First-principles data

Experimentally, unstrained SnS2 (P-3m1) has an electronic permittivity of 5.7 (along c) and a refractive index of 2.85 (in the basal plane). According to r²SCAN, SnS2 (Fd-3m) (uniaxial strain ∥ [110]: +1%) has a lowest zone-centre optic mode frequency (negative when imaginary) of 63.26 1/cm, a one-third of the trace of the high-frequency dielectric tensor of 6.363 and a direction-averaged n(0) of 2.522.
According to PET-OMAD-S (machine-learned potential), Mo2Ti2CN3 (R3m) has a lowest zone-centre optic mode frequency (negative when imaginary) of 115.8 1/cm.
At the PBEsol level, schiavinatoite (BNbO4) shows a lowest zone-centre optic mode frequency (negative when imaginary) of 142.8 1/cm, a one-third of the trace of the high-frequency dielectric tensor of 5.922, a direction-averaged n(0) of 2.433 and a refractive index difference ne − no of -0.029.
According to LDA, fluorite-type Al2Cu (-3% biaxial (001) strain at constant perpendicular cell length) has a lowest zone-centre optic mode frequency (negative when imaginary) of 299.9 1/cm.
According to SevenNet-0 (machine-learned potential), MnWSn (P63/mmc) has a lowest zone-centre optic mode frequency (negative when imaginary) of -105.4 1/cm.
According to PET-OMAD-S (machine-learned potential), YScIn4N6 (Cm) has a lowest zone-centre optic mode frequency (negative when imaginary) of 90.40 1/cm.
According to PET-OMat-S (machine-learned potential), wurtzite ZnS (P63mc) (+1.2% shear strain between [11-20] and [1-100]) has a lowest zone-centre optic mode frequency (negative when imaginary) of 74.05 1/cm.
According to PET-MAD-S 1.6 (machine-learned potential), CsCl-type RuSi (Pm-3m) (-3% uniaxial strain along [110]) has a lowest zone-centre optic mode frequency (negative when imaginary) of 206.5 1/cm.
At the LDA level, zinc-blende HgSe (+2.4% biaxial (001) strain at constant perpendicular cell length) shows a lowest zone-centre optic mode frequency (negative when imaginary) of 120.3 1/cm.
At the MACE-MPA-0 (machine-learned potential) level, K2BiNbO6 (Fm-3m) shows a lowest zone-centre optic mode frequency (negative when imaginary) of 86.14 1/cm.
According to PBE, Hg4SeTe3 (R3m) has a lowest zone-centre optic mode frequency (negative when imaginary) of 16.72 1/cm.
At the PBEsol level, SrHfO3 (R3m) (at 5 GPa) shows a lowest zone-centre optic mode frequency (negative when imaginary) of 11.99 1/cm.
According to CHGNet 0.3.0 (machine-learned potential), BiRuO3 (R3c) (remark: doubtful: it relaxed to a cell whose proportions differ from the given one's by over 8%) has a lowest zone-centre optic mode frequency (negative when imaginary) of 59.86 1/cm.
At the PBEsol level, hexagonal-diamond Ge (P63/mmc) shows a lowest zone-centre optic mode frequency (negative when imaginary) of 49.05 1/cm.
According to PBEsol, zinc-blende GaN (+1.2% (110) biaxial strain) has a lowest zone-centre optic mode frequency (negative when imaginary) of 512.9 1/cm.
At the PET-OMat-S (machine-learned potential) level, Al3As2Sb (P3m1) (+1% biaxial strain in the (10-10) plane) shows a lowest zone-centre optic mode frequency (negative when imaginary) of 52.14 1/cm.